DFT results

Task: estimate the PBE result for orthorhombic Fe1 Mn1 Ni2 P2 (#31) (+2% uniaxial deformation along [100]).
Answer: volume 11.2 Å³ per atom

Q: What does MACE-MPA-0 (machine-learned potential) give for hexagonal K2S (potassium sulfide) (#194)?
A: The volume is 29.7 Å³ per atom.
In experiments on K2S (Fm-3m), the volume is 33.65 Å³/atom (diffraction).

Q: What does r2SCAN give for monoclinic Al1 La1 Se8 Ta2 (#5)?
A: The density is 6.070 g/cm³, the mean distance to the nearest neighbour is 2.514 Å, the lattice constant a is 8.144 Å, the lattice constant b is 14.70 Å, the lattice constant c is 6.298 Å and the β of the conventional cell is 122.7 °.

Q: What does r2SCAN give for monoclinic ordered YTa0.5Nb0.5O4 (#3)?
A: The lattice constant a is 5.116 Å, the lattice constant b is 5.447 Å, the lattice constant c is 5.311 Å, the density is 6.542 g/cm³, the mean distance to the nearest neighbour is 1.974 Å and the β of the conventional cell is 96.15 °.

Task: estimate the LDA result for tetragonal Ba1 Br2 Cl1 Cs1 (#123).
Answer: volume 43.2 Å³ per atom

Q: What does PET-OMat-S (machine-learned potential) give for WS3 (Pm-3m)?
A: The volume is 25.7 Å³ per atom.

Task: estimate the PBE result for cubic Al3 B1 N4 (#215).
Answer: mean electronic relative permittivity 4.836, long-wavelength refractive index (mean over directions) 2.199 and birefringence (extraordinary less ordinary index) 0.000

Task: estimate the SCAN result for NbTiO4 (P4/mmm).
Answer: density of states within about 0.2 eV of the Fermi level 0.576 states/eV per atom, spin polarisation near the Fermi level 99.86 % and largest spin moment on one atom 0.518 μB